Zr2As (P-62m), on the lattice of Ti2As | HSE | calculated band gap 0.00 eV
Ca₂KRbAs₂ (P4mm) | TPSSh | calculated band gap 1.93 eV
V₂GeN (P6₃/mmc) | HSE | calculated band gap 0.00 eV; vs lab value: band gap = 0 eV (metallic, no gap)
AgIrCaBaN (Imma), +1% biaxial strain in the (001) plane, other dimensions held | HSE | calculated band gap 0.00 eV
Mg₄PbSeTe₄ (I4/mmm), at 4 GPa | TASK | calculated band gap 1.89 eV
ZnTe (F-43m), +1.5% uniaxial strain along [111], other dimensions held | r²SCAN | calculated band gap 1.68 eV; vs lab value: unstrained ZnTe (F-43m): band gap = 2.28 eV (298 K)
CuPd₆Pt (Fm3̄m) | HSE | calculated band gap 0.00 eV
MgB₂GeN₄ (I4̄2m), +2.4% uniaxial strain along [100], other dimensions held | evGW0@r²SCAN | calculated band gap 4.56 eV
Au₃Pt₂Y (Imm2) | r²SCAN | calculated band gap 0.00 eV
KNaLiSb (R3m) | HSE | calculated band gap 0.75 eV
NbTa₃As₄Se₄ (Pm) | r²SCAN+rVV10 | calculated band gap 0.00 eV
In3AlSb2As2 (R3m), +2.4% biaxial strain in the (0001) plane | HSE | calculated band gap 0.00 eV
AuAgBr₂Cl₂ (P1̄), -4.5% biaxial strain in the (001) plane, other dimensions held | HSE03 | calculated band gap 1.03 eV
Ag₂CsCl₃ (Immm) | r²SCAN | calculated band gap 2.12 eV
AlGa₂In₂As₅ (R3m), on the lattice of In2Ga2AlP5 | sX-LDA | calculated band gap 1.00 eV
Na4Br3I (I-42m) | HSE | calculated band gap 4.90 eV
Bi2Sn3P6 (R3m), on the lattice of Bi2Sn3As6 | HSE | calculated band gap 0.00 eV
Os2Se5 (C2/m) | r²SCAN | calculated band gap 0.00 eV
NaIn3P2Te2 (P-4m2), on the lattice of AgIn3P2Te2 | HISS+SOC | calculated band gap 1.77 eV
In₂Ba (Fd3̄m) | PBEsol+D3(BJ) | calculated band gap 0.00 eV
ScReNi4 (F-43m) | LDA (VWN) | calculated band gap 0.00 eV
WV₂Ta₃ (Cmmm) | MS1 | calculated band gap 0.00 eV
Ba₂SiGeO₆ (P2₁) | HSE | calculated band gap 5.78 eV
HfRuAl2 (F-43m) | QSGW | calculated band gap 0.25 eV